First-principles data

compound & space group & case & theory & remark & result & measured \\
\hline
barium orthogermanate & I4/mmm, #139 & - & r2SCAN & - & lowest Γ-point phonon frequency excluding acoustic modes (imaginary reported as negative) 104.2 1/cm; mean electronic dielectric constant ε$_∞$ 4.143; isotropically averaged refractive index n(λ → ∞) 2.035; birefringence (n$_e$ − n$_o$) -0.029 & Ba2GeO4 (orthorhombic, Pnma): refractive index 1.87 (at 589 nm, greatest principal value) \\
RuV & P4/mmm, #123 & - & HISS+SOC & - & lowest Γ-point phonon frequency excluding acoustic modes (imaginary reported as negative) 93.71 1/cm & - \\
MgLa & Imma, #74 & on the lattice of LaIn & LAK & - & calculated band-gap energy 0.00 eV & unstrained MgLa (Pm-3m): band gap 0 eV (a metal, no gap) \\
2H-gallium(II) sulfide & - & - & r²SCAN+D3(BJ) & doubtful & c-axis lattice thermal conductivity at room temperature 1.970 W/mK & thermal conductivity 10 W/(m K) (single crystal, in the basal plane, 295 K, steady-state heat flow) \\
ordered In$_{0.5}$Ga$_{2.5}$BSb$_4$ & R3m, #160 & -3% uniaxial strain along [11-20], other dimensions held & HISS & - & calculated band-gap energy 0.00 eV & - \\
VLi$_2$CsO$_4$ & I-42m, #121 & - & r2SCAN & doubtful & hole conductivity effective mass (directional harmonic mean) 1.442 m₀ & - \\
ordered Cs$_{1.5}$Rb$_{0.5}$PdTe$_2$ & C2, #5 & at 2 GPa & rev-vdW-DF2 & - & mean atomic volume 35.5 Å^3/atom & - \\
ordered AgInSe$_{1.5}$S$_{0.5}$ & Pm, #6 & +2% uniaxial strain along [010] & PBEsol & - & electronic density of states near the Fermi level (within about 0.2 eV) 0.052 states/eV per atom; elastic strain energy 1.292 meV/atom; uniaxial normal stress (compression negative) 0.813 GPa & - \\